| Formula | Space group | Case | experimental value | Method | Formation energy [eV atom⁻¹] |
|---|---|---|---|---|---|
| PdF2 | P21/c | NM calculation | PdF2 (P42/mnm): formation enthalpy = -495 kJ/mol (at 298 K, by solution calorimetry) | r2SCAN meta-GGA | -1.35 |